Formula; Symmetry; System; Method; Volume per atom [Å³/atom]; experimental value
Ca2Sn4Se3S3; P2/c; 2 + 2 superlattice; LDA; 24; -
tetragonal WPt4; I4/m, no. 87; -; PET-OMat-S (machine-learned potential); 16; -
tetragonal Cr6CuPt; P-4m2, no. 115; SL with (m, n) = (2, 2); PBEsol; 12; -
trigonal YLuAg2Te4; P-3m1, no. 164; SL with (m, n) = (2, 2); r²SCAN; 28; -
Ba2PtAu; R3m; -; PET-OMat-S (machine-learned potential); 41; -
monoclinic WV2Re2Al; Pm, no. 6; SL with (m, n) = (2, 2); HSE06; 15; -
tetragonal TaNbAu6Zn4; P4/mmm, no. 123; SL with (m, n) = (2, 2); MACE-MPA-0 (machine-learned potential); 17; -
tetragonal Hf2Ir3; I4/mmm, no. 139; -; PET-OMAD-S (machine-learned potential); 17; -
Sr2La2LiCuS2Te4; Amm2; 1 + 1 superlattice; PET-OMat-S (machine-learned potential); 29; -
orthorhombic BaCaCuZn4Ge3; Pmm2, no. 25; SL with (m, n) = (1, 1); HSE06; 20; -
orthorhombic Hf2ZrN; Cmmm, no. 65; -; HSE06; 18; -
Tl2Al2P2SbAs; Pm; 2 + 2 superlattice; r²SCAN; 27; -
YSi2; P6/mmm; -; HSE12s; 19; volume = 17.53 Å³/atom (diffraction)
W2Co5Ir5; Pmma; 2 + 2 superlattice; PBEsol; 13; -
MgNd2CoCd; P4/mmm; -; PET-OMat-S (machine-learned potential); 27; -
orthorhombic NbMoW6; Pmmn, no. 59; SL with (m, n) = (2, 2); HSE06; 16; -
magnesia; -; -; PBEsol; 9; volume = 9.35 Å³/atom (300 K, diffraction)
tetragonal Pd2AuZn; P4/mmm, no. 123; -; HSE06; 15; -
NaCuMnTeSe; P3m1; 3 + 3 superlattice; SevenNet-0 (machine-learned potential); 24; -
Nb3Si; Pmmn; -; PET-MAD-S 1.6 (machine-learned potential); 17; Nb3Si (Pm-3m): volume = 18.79 Å³/atom (diffraction)
monoclinic ZrTiCl4Br4; P2, no. 3; SL with (m, n) = (1, 1); r2SCAN+D3(BJ); 29; -
tetragonal SrNiSnGe2; I4mm, no. 107; -; PBEsol; 20; -
rhombohedral TaWS4; R3m, no. 160; SL with (m, n) = (2, 2); LDA; 17; -
CsRb3Pt2Bi2Sb2; Amm2; 1 + 1 superlattice; PET-OMat-S (machine-learned potential); 40; -
orthorhombic Ta5Nb5Mn2; Pmma, no. 51; SL with (m, n) = (2, 2); SevenNet-l3i5 (machine-learned potential); 17; -
AgCuIn2; P-6m2; -; SOGGA; 18; -
monoclinic Sr6SeTeS4; C2, no. 5; -; HSE06; 30; -
rhombohedral V3Cr3Sn2; R32, no. 155; SL with (m, n) = (1, 1); PBEsol; 14; -
tetragonal MnCoZn2; P4/mmm, no. 123; -; MACE-MPA-0 (machine-learned potential); 13; -
rhombohedral TaSeS; R3m, no. 160; SL with (m, n) = (4, 4); rev-vdW-DF2; 21; -
monoclinic Ca2AgO3; C2/m, no. 12; -; SevenNet-l3i5 (machine-learned potential); 14; -
La2AgAuIn6; P4mm; 2 + 2 superlattice; vdW-DF3-opt1; 25; -